## Co2 O12 Si3 Sr1 Y2 in I41/acd
r2SCAN+U results
bulk modulus K: 161 GPa

## In1 N4 Nb1 Zn2 in I-42m
r2SCAN+rVV10 results
bulk modulus K: 160 GPa

## MnFeVSb2(PO4)6 in R3
r2SCAN+U results
bulk modulus K: 73 GPa

## Ba6CaNi2W3O18 in P-3m1
r2SCAN results
bulk modulus K: 135 GPa

## Li1 Pt2 in P-3m1
r2SCAN+D4 results
bulk modulus K: 162 GPa

## selenium(IV) oxide in Pna21
r2SCAN+rVV10 results
bulk modulus K: 23 GPa

## TaSi2 in Cmcm
r2SCAN results
bulk modulus K: 169 GPa
measured: TaSi2 (P6422): bulk modulus = 192.5 GPa (295 K, resonant ultrasound spectroscopy)

## W5Ni6Pd7 in Pmmm
r2SCAN results
bulk modulus K: 250 GPa

## H12 Pd4 Sr3 in Im-3m
r2SCAN results
bulk modulus K: 86 GPa

## As1 O2 Zr2 in P-3m1
r2SCAN results
bulk modulus K: 168 GPa

## Mg1 Sr1 Te2 in P2/m
r2SCAN+rVV10 results
bulk modulus K: 30 GPa

## Al8 Fe5 in I4/m
r2SCAN results
bulk modulus K: 124 GPa

## Sc2IF5 in Cmmm
r2SCAN results
bulk modulus K: 47 GPa

## Fe1 Ge2 Mn4 Ra1 Sb1 in P4/mmm
r2SCAN results
bulk modulus K: 60 GPa

## As1 P3 Si2 Ta1 in Pnma
r2SCAN results
bulk modulus K: 40 GPa

## La2 Pd1 in C2/m
r2SCAN results
bulk modulus K: 39 GPa

## palladium disulfide in C2/c
r2SCAN+rVV10 results
bulk modulus K: 67 GPa

## LaPt12 in I4/mmm
r2SCAN results
bulk modulus K: 218 GPa

## CaSn3F12 in P1
r2SCAN results
bulk modulus K: 7 GPa

## K2SnS3 in P-1
PBEsol results
bulk modulus K: 16 GPa

## Fe5 Ge6 Mg7 Mn5 O32 in P-1
r2SCAN+U results
bulk modulus K: 171 GPa

## Ir7 Sc1 in Fm-3m
r2SCAN results
bulk modulus K: 323 GPa

## Cu2 Mg1 S1 Se3 Si1 in Cm
r2SCAN results
bulk modulus K: 70 GPa

## Rh1 Sb1 Te1 in Pnma
r2SCAN results
bulk modulus K: 88 GPa